Simulation summary

Calculations on the (103) face of MgAu2 (I4/mmm) with r²SCAN yield a work function of 4.39 eV.

With r²SCAN, we obtain for the (001) face of ZrCuGe2 (P4/nmm) a work function of 4.88 eV.

With r²SCAN, we obtain for the (10-14) face of Zr6ON (R32) a work function of 3.34 eV.

With r²SCAN, we obtain for the (112) face of LaAl4 (I4/mmm) a work function of 3.95 eV.

Calculations on the (10-10) face of AlHf4N3 (P6_3/mmc) with r²SCAN yield a work function of 3.09 eV.

With r²SCAN, we obtain for the (013) face of NbMnP (Pnma) a work function of 4.06 eV.

With r²SCAN, we obtain for the (013) face of ZrNiIr (Imma) (ISPIN = 1) a work function of 4.27 eV.

Calculations on the (311) face of C15 CaNi2 (Fd-3m) with r²SCAN yield a work function of 3.16 eV.

Calculations on the (30-1) surface of NiCu4Al5 (C2/m) (no spin) with r²SCAN yield a work function of 4.61 eV.

With r²SCAN, we obtain for the (10-11) face of MgCo6Ge6 (P6/mmm) (ISPIN = 1) a work function of 3.88 eV.

With r²SCAN+rVV10, we obtain for the (112) face of Ta5W3 (P4/mmm) a work function of 4.27 eV.

Calculations on the (011) face of Gd3Pt4Zn4 (Immm) with r²SCAN yield a work function of 3.32 eV.

With GGA-PBEsol, we obtain for the (10-10) face of Ti2ZnN MAX phase a work function of 3.55 eV.

With r²SCAN, we obtain for the (013) face of ZrTiIr (Imma) a work function of 3.88 eV.

With r²SCAN, we obtain for the (001) face of PrNb2Ir2 (I4/mmm) a work function of 2.98 eV.

With r²SCAN, we obtain for the (150) surface of Ta3WRu (Cmcm) a work function of 3.95 eV.

With r²SCAN, we obtain for the (221) face of Heusler Ni2NbSn (ISPIN = 1) a work function of 4.60 eV.

With r²SCAN+rVV10, we obtain for the (111) face of Sc3GaO (Pm-3m) a work function of 4.09 eV.

Calculations on the (110) face of Li3Pb (Fm-3m) with r²SCAN+rVV10 yield a work function of 3.84 eV.

With r²SCAN, we obtain for the (211) surface of Nb6RhPd (Pm-3) a work function of 3.93 eV.

With r²SCAN, we obtain for the (10-12) face of hcp Y a work function of 2.94 eV. Experimentally, Y (P63/mmc) has a work function of 3.1 eV (photoelectric measurement).

With r²SCAN, we obtain for the (110) face of YNiCu (Pmma) (ISPIN = 1) a work function of 3.24 eV.

Calculations on the (01-12) surface of Fe3AlSi2 (P-3m1) (no spin) with r²SCAN yield a work function of 4.83 eV.

Calculations on the (21-30) face of Ba3N (P6_3/mcm) with r²SCAN+rVV10 yield a work function of 2.56 eV.

Calculations on the (331) face of TiB12 (Fm-3m) with r²SCAN+rVV10 yield a work function of 4.55 eV.

Calculations on the (112) face of Nb5GaSn2 (I4/mcm) with r²SCAN yield a work function of 3.92 eV.

Calculations on the (11-23) face of La2MgAl3 (R-3m) with r²SCAN+rVV10 yield a work function of 3.32 eV.

Calculations on the (010) face of La2Rh3Sn5 (Ibam) with r²SCAN+rVV10 yield a work function of 3.93 eV.

Calculations on the (001) face of Ba6Sb3O2 (I4/mmm) with r²SCAN yield a work function of 3.23 eV.

With r²SCAN, we obtain for the (102) face of BeP2 (I4_1/amd) a work function of 5.29 eV.

Calculations on the (310) face of A15 Zr3Sn with r²SCAN yield a work function of 3.67 eV.

Calculations on the (21-30) surface of NiAs-type AlAs (P63/mmc) with r²SCAN yield a work function of 5.38 eV.